Crystal  Symmetry  expt.  Method  Mean atomic volume [Å³/atom]
PbNiF6  R-3  volume = 13.71 Å³/atom (diffraction)  HSE  14.5
ordered Ga0.8Al0.2Sb  R3m, no. 160  -  r2SCAN+rVV10  28.6
Ge1 Li2 Pb1 S4  I-42m, no. 121  -  r²SCAN  20.9
O6 Sb2 W1  P-1, no. 2  volume = 14.04 Å³/atom (295 K, diffraction)  r²SCAN  14.3
Mg1 Pd1 Sm1  P-62m, no. 189  -  r²SCAN  22.3
Ge2 Ni1 Th1  Cmcm, no. 63  -  r²SCAN  18.6
PbZrO4  I41/a  -  r2SCAN+rVV10  12.1
1T-HfSe2  P-3m1  -  r2SCAN+D4  25.7
Cd7 Hg8 S8 Te8 W1  P1, no. 1  -  r2SCAN+rVV10  29.7
As1 Sb1 Se3  P21/c, no. 14  -  r²SCAN  29.8
Cr1 Ho3 O6  R-3, no. 148  -  r2SCAN+rVV10  13.1
Nb1 Os1  Pm-3m, no. 221  -  r²SCAN  16.0
gahnite (ZnAl2O4)  -  volume = 9.44 Å³/atom (diffraction)  r2SCANh  9.3
Mg3Hg2Se5  Imm2  -  r2SCAN+rVV10  27.1
Al1 C2 Hf1 Ta2  P63/mmc, no. 194  -  r²SCAN  13.7
Pt1 Sc1 Zn1  Cmcm, no. 63  -  r2SCAN+rVV10  16.9